Al<sub>2</sub>CoMn (P4/mmm)
functional: r2SCAN
K<sub>0</sub>: 118 GPa

Ti4SiC2 (Cmcm), (023) surface
functional: r2SCAN+rVV10
surface energy σ: 2.59 J m-2

Sc<sub>3</sub>Se<sub>2</sub>Si (C2/c), (131) slab
functional: r2SCAN
surface energy σ: 0.67 J m-2

AgInSe<sub>4</sub>Si (I-4), (211) slab
functional: r2SCAN+rVV10
surface energy σ: 0.52 J m-2

ordered Ga<sub>0.875</sub>Al<sub>0.125</sub>P (F-43m), Cu<sub>Ga</sub> center
functional: the study of a defect (r2SCAN, against HSE06's band edges, with one trapped carrier's self-interaction removed)
energy of formation of the defect with the Fermi energy at the gap centre, in the growth limit that favours it: 0.91 eV
ΔH<sub>f</sub> of the defect at E<sub>F</sub> = E<sub>VBM</sub> + E<sub>g</sub>/2 on its energetically preferred site, in its most favorable growth limit: 0.91 eV

Ba<sub>2</sub>Bi (I4/mmm)
functional: PBEsol
K<sub>0</sub>: 23 GPa

F<sub>5</sub>InMg (C2/c), (10-2) slab
functional: r2SCAN
adsorption energy of CO calculated with this run's functional: -0.464 eV

Au<sub>2</sub>BaIn<sub>2</sub> (Pnma), V<sub>Au</sub><sup>0</sup> center, Au-rich
functional: r2SCAN
ΔE<sub>f</sub>: 1.03 eV

ordered CuIn<sub>0.5</sub>Ga<sub>0.5</sub>S<sub>2</sub> (I-4)
functional: r2SCAN
rigidity modulus: 32 GPa
Young modulus: 85 GPa

Cd<sub>31</sub>Se<sub>32</sub>W (Pm-3m)
functional: r2SCAN
ρ<sub>calc</sub>: 7.01 g/cm3
energy relative to the most stable decomposition products: 122 meV/atom
cohesive energy: 2.54 eV atom⁻¹
density of states at the Fermi level: 0.05 per eV per atom

InB3O6 (C2), neutral O vacancy, O-rich
functional: r2SCAN
ΔE<sub>f</sub>: 5.35 eV

orthorhombic disilver chromate
functional: HSE06
calculated band gap: 2.93 eV
measured: band gap 1.82 eV (orthorhombic, powder, UV-vis diffuse reflectance)